DFT results

polar orthorhombic Hf0.5Zr0.5O2 (space group 29) with cation-site Sb at 6.25% and compensating O vacancies on 1.56% of the O sublattice, stress-free, one quasi-random Hf15Zr15Sb2O63 cell by r²SCAN+rVV10 (remark: not checked against measurements) -> unit-cell parameter a 5.279 Å, unit-cell dimension along the b axis 5.047 Å, c-axis lattice constant 5.079 Å
wurtzite GaN with Sc on 16.7% of the cation sites, stress-free, one quasi-random Ga40Sc8N48 cell by HSE06 -> unit-cell parameter a 3.242 Å, c-axis lattice constant 5.201 Å
layered hexagonal AlN with Si donors on 18.8% of the cation sublattice and compensating metal-site vacancies on 6.25% of it, flat layers imposed, stress-free, one quasi-random Al36Si9N48 cell by PBEsol (remark: not checked against measurements) -> unit-cell parameter a 3.252 Å, c-axis lattice constant 4.156 Å
zb-Al0.75Sc0.25N:Gd with Gd on 2.08% of cation sites, stress-free, one quasi-random Al35Sc12GdN48 cell by r2SCAN (remark: not checked against measurements) -> unit-cell parameter a 4.516 Å
rutile TiO2 codoped with 2 Ga_Ti and 1 Mo_Ti per 8 f.u., lowest arrangement found, stress-free, space group Imm2, the ideal rutile cell's axes a ≤ b by r²SCAN+rVV10 (remark: not checked against measurements) -> cell parameter a 4.593 Å, length of lattice vector b 4.593 Å, c lattice parameter 2.966 Å, volume per f.u. 31.27 Å³, largest deviation of α, β or γ from 90° 1.6 degrees
rutile TiO2 with 1 Ti replaced by Sn in a supercell of 8 formula units, (001) film at +2% biaxial strain, space group P-1, the ideal rutile cell's axes a ≤ b by LDA (remark: not checked against measurements) -> cell parameter a 4.669 Å, length of lattice vector b 4.669 Å, c lattice parameter 2.919 Å, volume per f.u. 31.81 Å³, largest deviation of α, β or γ from 90° 0.1 degrees
hexagonal Al0.75Sc0.25N (layered, basal planes fixed flat) with site occupancies of 4.17% Zn (cation) and 4.17% O (anion), stress-free, one quasi-random Al34Sc12Zn2N46O2 cell by r2SCAN (remark: not checked against measurements) -> unit-cell parameter a 3.401 Å, c-axis lattice constant 4.277 Å
Li2AgAl (F-43m) by RPBE -> a-axis lattice constant 6.3873 Å [experiment: a = 6.35 Å (diffraction)]
wurtzite AlN with Y on 25% of the cation sites, with the dopants confined to every second basal plane, stress-free, Al36Y12N48 cell by PBEsol (remark: not checked against measurements) -> unit-cell parameter a 3.285 Å, c-axis lattice constant 5.178 Å
16-formula-unit anatase TiO2 supercell with 1 Te substituted for Ti, stress-free, space group P-4m2, the ideal anatase cell's axes a ≤ b by PBEsol (remark: not checked against measurements; functionals give different space groups) -> cell parameter a 3.794 Å, length of lattice vector b 3.794 Å, c lattice parameter 9.644 Å, volume per f.u. 34.70 Å³
perovskite-phase SrTiO3 with Hf occupying 1 of the Ti sites in 4 formula units, (001) film at +3% biaxial strain, space group P2, pseudocubic axes a ≤ b by r²SCAN+rVV10 (remark: not checked against measurements; for one orientation of the dopants) -> cell parameter a 4.064 Å, length of lattice vector b 4.064 Å, c lattice parameter 3.861 Å, volume per f.u. 63.77 Å³, average inter-octahedral bond angle at the shared anions 165.4 degrees, largest deviation of α, β or γ from 90° 0.1 degrees
cubic intermetallic NbRh3 (Pm-3m, cubic) by PBEsol -> a-axis lattice constant 3.846 Å [experiment: a = 3.857 Å (diffraction)]
random substitutional Cu0.25Au0.75 alloy with the fcc structure by r2SCAN -> a-axis lattice parameter 4.016 Å, average Au-Au bond length, d_avg 2.883 Å, average Au-Cu nearest-neighbor distance 2.785 Å, average Cu-Cu bond length, d_avg 2.820 Å
w-Al0.67Sc0.33N:B with B at 16.7% of cation sites, (0001) film at -3% biaxial strain, one quasi-random Al24Sc16B8N48 cell by r²SCAN+rVV10 (remark: not checked against measurements) -> unit-cell parameter a 3.122 Å, c-axis lattice constant 5.002 Å
w-GaN:Lu with Lu at 33.3% of cation sites, (0001) film at +1% biaxial strain, one quasi-random Ga32Lu16N48 cell by r2SCAN (remark: not checked against measurements) -> unit-cell parameter a 3.399 Å, c-axis lattice constant 5.224 Å
polar orthorhombic (Pca21) HfO2 with Y on 18.8% of the cation sites and compensating vacancies on 4.69% of the O sites, stress-free, one quasi-random Hf26Y6O61 cell by PBEsol (remark: the polar phase is strongly distorted) -> unit-cell parameter a 5.199 Å, unit-cell dimension along the b axis 5.092 Å, c-axis lattice constant 5.116 Å
rock-salt-structured MgO with Mg-site Be substitution (4 in 16 f.u.), one quasi-random cell, (111) film clamped to the lattice of VN, space group P1, pseudocubic axes a ≤ b ≤ c by PBEsol (remark: not checked against measurements; for one orientation of the dopants) -> cell parameter a 4.092 Å, length of lattice vector b 4.109 Å, c lattice parameter 4.189 Å, volume per f.u. 17.59 Å³, largest deviation of α, β or γ from 90° 2.4 degrees
wurtzite GaN with Gd on 4.17% of the cation sites, stress-free, one quasi-random Ga46Gd2N48 cell by r2SCAN (remark: not checked against measurements) -> unit-cell parameter a 3.211 Å, c-axis lattice constant 5.214 Å
polar orthorhombic (Pca21) Hf0.5Zr0.5O2 with In on 18.8% of the cation sites and compensating vacancies on 4.69% of the O sites, stress-free, one quasi-random Hf13Zr13In6O61 cell by HSE06 (remark: not checked against measurements; the polar phase is strongly distorted; a more distorted form of the stress-free polar phase is lower) -> unit-cell parameter a 5.215 Å, unit-cell dimension along the b axis 5.087 Å, c-axis lattice constant 5.100 Å
SrSnO3 in its perovskite form, (111) film at -2% biaxial strain, space group P21/c, pseudocubic axes a ≤ b ≤ c by LDA (remark: not checked against measurements) -> cell parameter a 3.966 Å, length of lattice vector b 3.981 Å, c lattice parameter 3.981 Å, volume per f.u. 62.81 Å³, average inter-octahedral bond angle at the shared anions 155.2 degrees, largest deviation of α, β or γ from 90° 1.6 degrees
zinc-blende-type AlN alloyed with Mg and Mo at cation fractions of 12.5% and 4.17%, respectively, stress-free, one quasi-random Al40Mg6Mo2N48 cell by r2SCAN (remark: not checked against measurements) -> unit-cell parameter a 4.430 Å
rutile-structured TiO2 with 2 yttrium substituted for titanium and 1 missing oxygen atom per 8 formula units, lowest arrangement found, stress-free, space group Imm2, the ideal rutile cell's axes a ≤ b by r²SCAN+rVV10 (remark: not checked against measurements) -> cell parameter a 4.746 Å, length of lattice vector b 4.746 Å, c lattice parameter 3.143 Å, volume per f.u. 35.20 Å³, largest deviation of α, β or γ from 90° 6.1 degrees
a (101) superlattice of rutile TiO2 and SiO2, 1 and 1 cation planes in turn, stress-free, space group P21, the ideal rutile cell's axes by r²SCAN+rVV10 (remark: not checked against measurements) -> cell parameter a 4.317 Å, length of lattice vector b 4.378 Å, c lattice parameter 2.854 Å, volume per f.u. 26.97 Å³, largest deviation of α, β or γ from 90° 0.7 degrees
zinc blende GaN with Nd on 8.33% of the cation sites, stress-free, one quasi-random Ga44Nd4N48 cell by LDA (remark: not checked against measurements) -> unit-cell parameter a 4.531 Å
superlattice of alternating (110) layers of perovskite SrTiO3 and BaTiO3, 1 and 3 cation planes in turn, stress-free, space group Pm, pseudocubic axes a ≤ b by LDA (remark: not checked against measurements) -> cell parameter a 3.927 Å, length of lattice vector b 3.927 Å, c lattice parameter 3.918 Å, volume per f.u. 60.44 Å³, average inter-octahedral bond angle at the shared anions 174.9 degrees, largest deviation of α, β or γ from 90° 0.1 degrees
zb-Ga0.75Sc0.25N:La with La on 4.17% of cation sites, stress-free, one quasi-random Ga34Sc12La2N48 cell by r²SCAN+rVV10 (remark: not checked against measurements) -> unit-cell parameter a 4.627 Å
rock-salt-structured MgO with Mg-site Be substitution (4 in 16 f.u.), one quasi-random cell, (001) film clamped to the lattice of TiN, space group P1, pseudocubic axes a ≤ b by LDA (remark: not checked against measurements) -> cell parameter a 4.164 Å, length of lattice vector b 4.166 Å, c lattice parameter 4.109 Å, volume per f.u. 17.81 Å³, largest deviation of α, β or γ from 90° 1.4 degrees
Al-substituted Ga0.75Sc0.25N in the rocksalt structure (Al cation-site fraction 25%), stress-free, one quasi-random Ga24Sc12Al12N48 cell by LDA -> unit-cell parameter a 4.216 Å
polar orthorhombic (Pca21) Hf0.5Zr0.5O2 with Sc on 12.5% of the cation sites and compensating vacancies on 3.12% of the O sites, stress-free, one quasi-random Hf14Zr14Sc4O62 cell by LDA (remark: not checked against measurements) -> unit-cell parameter a 5.142 Å, unit-cell dimension along the b axis 5.006 Å, c-axis lattice constant 5.033 Å
hexagonal zirconium copper silicide (Zr3Cu4Si2) (P-62m, hexagonal) by r2SCAN -> a-axis lattice constant 6.332 Å, c lattice constant 3.987 Å [experiment: a = 6.372, c = 3.98 Å (diffraction)]
zb-Ga0.75Sc0.25N:Gd with Gd on 12.5% of cation sites, stress-free, one quasi-random Ga30Sc12Gd6N48 cell by LDA (remark: not checked against measurements) -> unit-cell parameter a 4.638 Å
polar orthorhombic (Pca21) ZrO2 with Se on 1.56% of the anion sites, stress-free, Zr32O63Se cell by HSE06 (remark: not checked against measurements) -> unit-cell parameter a 5.291 Å, unit-cell dimension along the b axis 5.083 Å, c-axis lattice constant 5.096 Å